Computed values

## FeBiCaO<sub>5</sub> (P2<sub>1</sub>/c)
r2SCAN+U results
nearest-neighbour Fe–O distance: 1.90 Å
nearest-neighbour Bi–O distance: 2.05 Å
nearest-neighbour Ca–O distance: 2.22 Å

## RuFe<sub>2</sub>Cr (P4/mmm)
r2SCAN meta-GGA results
absorption cross section per unit volume of a small sphere in water from 400 to 700 nm: 8.3 μm²/μm³
absorption cross section per unit volume of a small sphere in water from 700 to 1350 nm: 3.9 μm²/μm³

## TlFe(SO4)2 (R-3)
r2SCAN+U results
per-atom electron population of the occupied Tl(6s) states: 2.0
thallium 6s band centre (filled states only, valence band top at zero): -1.85 eV
per-atom electron population of the occupied Tl(6p) states: 0.4
thallium 6p band centre (filled states only, valence band top at zero): -3.46 eV
per-atom electron population of the occupied Fe(3d) states: 5.6
iron 3d band centre (filled states only, valence band top at zero): -6.08 eV

## C10H8F3LiN4O (P-1)
r2SCAN+rVV10 results
mean Li Bader volume: 3.2 Å^3
mean C Bader volume: 8.1 Å^3
mean O Bader volume: 13.0 Å^3
mean N Bader volume: 18.8 Å^3
mean H Bader volume: 6.8 Å^3
mean F Bader volume: 14.7 Å^3

## HoB<sub>6</sub>O<sub>12</sub>H<sub>3</sub> (R3c)
r2SCAN meta-GGA results
electron DOS mass m<sub>de</sub>: 0.72 m_e
N<sub>c</sub> at room temperature: 1.5e+19 cm^-3
gap to the next-higher conduction band: 0.92 eV
m<sub>h</sub>*: 11 m_e
hole density-of-states effective mass: 17 m_e
effective density of states in the valence band at room temperature: 1.7e+21 cm^-3

## RhBiO<sub>3</sub> (Cmcm)
r2SCAN meta-GGA results
energy above the convex hull: 1 meV atom⁻¹
cohesion energy: 4.35 eV per atom
density: 9.81 g/cm3
DFT+SOC formation energy: -1.014 eV per atom

## Ga<sub>3</sub>ZnCu<sub>4</sub>La<sub>2</sub> (P-4m2)
r2SCAN meta-GGA results
Im ε<sub>inter</sub> at ħω = 3 eV: 8.3
Im ε<sub>inter</sub> at ħω = 5 eV: 8.1

## Pd<sub>4</sub>Ti<sub>3</sub>Sb<sub>4</sub> (Pm)
r2SCAN meta-GGA results
nearest-neighbour Pd–Sb distance: 2.59 Å
nearest-neighbour Ti–Sb distance: 2.73 Å

## GaIn<sub>2</sub>Ag<sub>4</sub> (P3m1)
r2SCAN meta-GGA results
unscreened Drude ħω_p: 7.28 eV
minimum Drude plasma frequency over polarization directions: 7.03 eV
lowest plasmon energy ħω_pl: 10.20 eV
negative of the ratio of the real to the imaginary part of the permittivity at 633 nm: 1.3
solar absorptance of an opaque sample: 18 %
visible light transmittance of a 10 nm film: 22 %

## AlIr<sub>5</sub>Ti<sub>2</sub>B<sub>2</sub> (P4/mbm)
r2SCAN meta-GGA results
ρλ along the worst axis: 170 ×10⁻¹⁶ Ω m²

## NbOI2 (C2)
r2SCAN+rVV10 results
c-axis hole effective mass: 1.2 m_e
hole effective mass perpendicular to the bc plane: 3.1 m_e
hole mass along the b-axis: 30 m_e

## Eu<sub>2</sub>Ge (Pnma)
r2SCAN meta-GGA results
mean atomic volume: 29.8 Å3/atom
observed: volume = 31.35 Å³/atom (diffraction)

## TaVMo2B4 (Amm2)
r2SCAN meta-GGA results
electric field gradient V<sub>zz</sub> at Ta: -3.41 ×10²¹ V/m²
EFG asymmetry (Ta): 0.68
abs(C<sub>Q</sub>) for Ta: 261 MHz
highest-frequency Ta NQR line: 53.2 MHz
electric field gradient V<sub>zz</sub> at V: -0.54 ×10²¹ V/m²
EFG asymmetry (V): 0.28

## Rb4CuAgP2 (C2/m)
r2SCAN+rVV10 shifted to the HSE06 gap results
static index of refraction (electronic only): 2.44
clamped-ion dielectric permittivity ε(∞): 5.94
real refractive index (589 nm): 2.87
optical anisotropy Δn in the long-wavelength limit: 0.358
optical birefringence at 589 nm: 0.704
photon energy at which the direct absorption coefficient reaches 1 μm⁻¹: 2.24 eV

## PdCoCuO<sub>4</sub> (Imma)
r2SCAN+U results
energy above the convex hull: 36 meV atom⁻¹
density: 6.76 g/cm3

## AlSbTe<sub>3</sub> (P2<sub>1</sub>/m)
r2SCAN+rVV10 results
mean atomic volume: 35.5 Å3/atom